Crystal & Space group & lab value & Theory & Volume [Å³ per atom] \\
\hline
K$_2$OsO$_6$H$_4$ & I4/mmm & volume = 11.30 Å³/atom (173 K, diffraction) & r²SCAN+rVV10 & 10.3 \\
AlNi$_6$Ta & Fm$\bar{3}$m & - & r2SCAN & 11.5 \\